First-principles data

Q: What does r²SCAN give for KLuS₂ (potassium lutetium sulfide) (R3̄m, #166) (remark: without LO-TO splitting)?
A: The highest optical phonon frequency at Γ is 286 1/cm.
Experiment gives it a highest zone-centre phonon of 287 cm⁻¹ (single crystal, 300 K, Raman).

Q: What does r²SCAN give for Sr2Hf3O8 (C2/m) (remark: without LO-TO splitting)?
A: The highest optical phonon frequency at Γ is 662 1/cm.

Q: What does r²SCAN give for K₂TiF₆ (potassium hexafluorotitanate) (P3̄m1, #164) (remark: without LO-TO splitting)?
A: The highest optical phonon frequency at Γ is 605 1/cm.
Experimentally, it has a highest zone-centre phonon of 614 cm⁻¹ (trigonal, powder, Raman and INS).

Task: estimate the r²SCAN+rVV10 result for CaYCuTe₂Se (Cmcm, #63) (remark: without LO-TO splitting).
Answer: highest optical phonon frequency at Γ 194 1/cm

Task: estimate the r²SCAN result for niobium tin carbide MAX phase (P6₃/mmc, #194) (remark: without LO-TO splitting).
Answer: highest optical phonon frequency at Γ 622 1/cm

Q: What does r²SCAN give for Rb₃TlIn₂O₆ (C2/m, #12) (remark: without LO-TO splitting)?
A: The highest optical phonon frequency at Γ is 468 1/cm.

Q: What does r²SCAN give for BeAs₂ (P2₁/c, #14) (remark: without LO-TO splitting)?
A: The highest optical phonon frequency at Γ is 592 1/cm.

Task: estimate the r²SCAN result for CaMg(SO₄)₂ (P3̄m1, #164) (remark: has imaginary modes; without LO-TO splitting).
Answer: highest optical phonon frequency at Γ 1215 1/cm